Experiment gives SrTiO3 (Pm-3m) a density of 5.123 g/cm³ (298 K). According to r²SCAN, SrTiO3 (P21/m) has a lattice parameter a of 5.807 Å, a b-axis length of 3.863 Å, a c lattice constant of 7.836 Å, a volumetric mass density of 3.729 g/cm^3, an average nearest-neighbor distance of 1.951 Å and a cell angle beta (conventional cell) of 111.6 deg.

At the r²SCAN level, MgInBr2Cl (P4/mmm) (+3% uniaxial strain along [110], other dimensions held) shows an elastic strain energy of 3.751 meV per atom and a uniaxial stress (tension positive) of 1.397 GPa.

According to r²SCAN, delta-AuSn (+1% strain applied along the [11-20] axis) (remark: doubtful: the k-mesh, or the interpolation on it, may be too coarse) has an elastic strain energy of 0.071 meV per atom and a uniaxial stress (tension positive) of 0.256 GPa.

According to HISS, hexagonal Sc2AsS (P63/mmc) has a theoretical bandgap energy of 0.00 eV.

Experimentally, Zn4InGaO7 (amorphous) has an optical gap of 2.85 eV (298 K, nominal target composition, film Zn content differs, Tauc plot). At the r2SCAN+D3(BJ) level, hexagonal Zn4InGaO7 (P63/mmc) (ε_biax = +2.4% in the (0001) plane, all other strains zero) shows a theoretical bandgap energy of 1.44 eV.

At the HSE level, MgCuP (F-43m) shows a lattice parameter a of 5.832 Å, a volumetric mass density of 3.980 g/cm^3 and an average nearest-neighbor distance of 2.525 Å.

Experimentally, BaCu2O2 (I41/amd) has a volume of 16.48 Å³/atom (diffraction). At the HSE level, BaCu2O2 (I41/amd) shows a V/N of 16.6 Å3/atom.

According to SOGGA, hexagonal Ta4GaC2As (P-6m2) (at the lattice parameters of Ta4SnC2As) has a theoretical bandgap energy of 0.00 eV.

At the HSEsol level, rhombohedral Ca2IrNi (R3m) shows a theoretical bandgap energy of 0.00 eV.

According to r²SCAN, tetragonal Sc3AgIn2 (P4/mmm) has a formation energy of -0.47 eV atom⁻¹.

At the PET-OMAD-S (machine-learned potential) level, cubic HfZr3C4 (Pm-3m) shows a bulk modulus of 226 GPa.

According to EAM (force field), Ta3WMo2 (P4/mmm) has a V/N of 16.7 Å3/atom.

According to MGGAC, cubic TaRuAs (F-43m) (ε_biax = +3% in the (111) plane, all other strains zero) has a theoretical bandgap energy of 0.81 eV.

At the WC level, tetragonal CdSnN2 (I-42d) shows a formation energy of 0.02 eV atom⁻¹.

At the GGA-PBEsol level, trigonal MgCdHgTe3 (P3m1) (remark: doubtful: the gap is so narrow that the bands may be inverted) shows a harmonic average of the effective mass of holes over crystal directions of 0.087 m₀.

As measured, unstrained AgAlS2 (I-42d) has a band gap of 3.13 eV (single crystal, room-temperature gap). According to HSE, chalcopyrite AgAlS2 (I-42d) (+2% uniaxial strain along [001], other dimensions held) has a theoretical minimum direct band gap of 3.114 eV.

At the HSE level, Mg2HfZn6 (P6/mmm) shows a density of states within about 0.2 eV of the Fermi energy of 0.394 states/eV per atom.

According to r²SCAN, Sr2PtZnN (P4/mmm) has a formation energy of -0.51 eV atom⁻¹.

According to PET-OMat-S (machine-learned potential), tetragonal Nb2RuNi (P4/mmm) has a C44 of 92.82 GPa, a Poisson's ratio (Hill) of 0.374, a speed of sound (longitudinal, polycrystalline) of 5.434 km/s, a shear sound speed (polycrystalline) of 2.435 km/s and an elastic Debye temperature θD of 329.9 K.

At the PET-MAD-S 1.6 (machine-learned potential) level, cubic perovskite CsMgCl3 (Pm-3m) shows an isotropic shear modulus μ (Hill approximation) of 23.83 GPa, a VRH-averaged elastic modulus E of 58.35 GPa, a C11 of 62.89 GPa, a C12 of 21.50 GPa, a C44 of 26.17 GPa and a Poisson's ratio (Hill) of 0.225.

At the SCAN level, tetragonal LaTi2Ga4 (I4/mmm) shows a density of states within about 0.2 eV of the Fermi energy of 0.817 states/eV per atom.

According to AK13, rhombohedral Pb2Sn2S3Se (R-3m) (remark: doubtful) has an electron effective mass m* of 0.23 m₀.

At the optB88-vdW level, trigonal TaMo2S2Se4 (P3m1) (remark: doubtful: it includes the strain energy of another functional's geometry) shows a formation energy of -0.68 eV atom⁻¹.

At the SevenNet-0 (machine-learned potential) level, orthorhombic Ti3NbN4 (Pmm2) shows a V/N of 10.2 Å3/atom.